With GGA-PBEsol, we obtain for Zr2VFe3 in R-3m (at 16 GPa) (remark: without LO-TO splitting) an ω_max(Γ) of 381 1/cm.
With GGA-PBEsol, we obtain for LaRuRhP₂ in #119 (remark: without LO-TO splitting) an ω_max(Γ) of 391 1/cm.
With HISS, we obtain for L12 Ni3Sn in Pm-3m (+1.6% uniaxial strain along [001]) (remark: without LO-TO splitting) an ω_max(Γ) of 263 1/cm.
Calculations on AgCaAsS4 in I-4 with GGA-PBEsol (remark: without LO-TO splitting) yield an ω_max(Γ) of 395 1/cm.
Calculations on Sr₂AsI in #166 with r2SCAN meta-GGA (remark: without LO-TO splitting) yield an ω_max(Γ) of 153 1/cm.
With r2SCAN meta-GGA, we obtain for MgSO4 in I-4 (remark: without LO-TO splitting) an ω_max(Γ) of 1126 1/cm. Experimentally, MgSO4 (Pnma) has a highest zone-centre phonon of 1256 cm⁻¹ (powder, Raman spectroscopy).
Calculations on VMoPt4 in Pmmm (on the lattice of NbMoPt4) with PET-MAD-S 1.6 (machine-learned potential) (remark: without LO-TO splitting) yield an ω_max(Γ) of 205 1/cm.
With r2SCAN meta-GGA, we obtain for TaFeIr2 in I-4m2 (on the lattice of CrFeIr2) (remark: without LO-TO splitting) an ω_max(Γ) of 265 1/cm.
Calculations on InAlPSb in R3m (on the lattice of InGaPSb) with GGA-PBEsol (remark: without LO-TO splitting) yield an ω_max(Γ) of 421 1/cm.
With r2SCAN meta-GGA, we obtain for ThOsH₆ in #166 ((101̄0) plane strained biaxially by +3%, remaining dimensions unchanged) (remark: without LO-TO splitting) an ω_max(Γ) of 2085 1/cm.
With GGA-PBEsol, we obtain for ZrAlC₂ in #123 (remark: without LO-TO splitting) an ω_max(Γ) of 657 1/cm.
Calculations on Cu₂CdSiSe₂Te₂ in #42 with PET-MAD-S 1.6+D3(BJ) (machine-learned potential) (remark: without LO-TO splitting) yield an ω_max(Γ) of 379 1/cm.
Calculations on SrAuGe₃ in #107 with GGA-PBEsol (remark: without LO-TO splitting) yield an ω_max(Γ) of 220 1/cm.
Calculations on B₂NP in #115 (under 2 GPa) with HSE06 hybrid DFT (remark: without LO-TO splitting) yield an ω_max(Γ) of 961 1/cm.
Calculations on NbVAg8 in Cmmm with GGA-PBEsol (remark: without LO-TO splitting) yield an ω_max(Γ) of 206 1/cm.
Calculations on Rb₂AuBi in #63 with HSE06 hybrid DFT (remark: without LO-TO splitting) yield an ω_max(Γ) of 148 1/cm.
Calculations on Na₄CuI₅ in #71 with r2SCAN meta-GGA (remark: without LO-TO splitting) yield an ω_max(Γ) of 176 1/cm.
With GGA-PBEsol, we obtain for Ga₂AlAsSb₂ in #156 (using the Ga₂AlPSb₂ cell parameters) (remark: without LO-TO splitting) an ω_max(Γ) of 340 1/cm.
Calculations on Al5BN6 in P31m with GGA-PBEsol (remark: without LO-TO splitting) yield an ω_max(Γ) of 815 1/cm.
With GGA-PBEsol, we obtain for Na₂TlGaSe₆ in #8 (remark: without LO-TO splitting) an ω_max(Γ) of 202 1/cm.
With GGA-PBEsol, we obtain for NaCdPO₄ in #82 (+3% biaxial strain parallel to (100)) (remark: without LO-TO splitting) an ω_max(Γ) of 988 1/cm.
Calculations on SrCaO₂ in #141 (-3% strain applied along the [110] axis) with r2SCAN meta-GGA (remark: without LO-TO splitting) yield an ω_max(Γ) of 368 1/cm.
With HSE06 hybrid DFT, we obtain for PdAg₅ in #65 (+1.6% biaxial strain parallel to (100)) (remark: without LO-TO splitting) an ω_max(Γ) of 158 1/cm.
With r2SCAN meta-GGA, we obtain for Ti₃NbN₄ in #221 (remark: without LO-TO splitting) an ω_max(Γ) of 563 1/cm.
Calculations on LaAu₂Si₂ in #139 with HISS+SOC (remark: without LO-TO splitting) yield an ω_max(Γ) of 430 1/cm.
Calculations on HgZn₄Te₅ in #119 (under 8 GPa) with HSE06 hybrid DFT (remark: without LO-TO splitting) yield an ω_max(Γ) of 226 1/cm.
Calculations on chalcopyrite CuAlTe₂ (+3% biaxial strain parallel to (100)) with r2SCAN meta-GGA (remark: without LO-TO splitting) yield an ω_max(Γ) of 313 1/cm.
With r2SCAN meta-GGA, we obtain for InHCl₂ in #166 (remark: without LO-TO splitting) an ω_max(Γ) of 742 1/cm.
Calculations on TaMo₈ in #139 (+1.5% shear, axes [001] and [100]) with r2SCAN meta-GGA (remark: without LO-TO splitting) yield an ω_max(Γ) of 280 1/cm.
Calculations on InAl2N3 in I-4m2 with PET-OMat-S (machine-learned potential) (remark: without LO-TO splitting) yield an ω_max(Γ) of 702 1/cm.
Calculations on Cd₂STe in #160 with r2SCAN meta-GGA (remark: without LO-TO splitting) yield an ω_max(Γ) of 284 1/cm.
With PET-OMat-S (machine-learned potential), we obtain for Y6Co4NiPd in I4/mmm (+2.4% uniaxial strain along [100]) (remark: without LO-TO splitting) an ω_max(Γ) of 194 1/cm.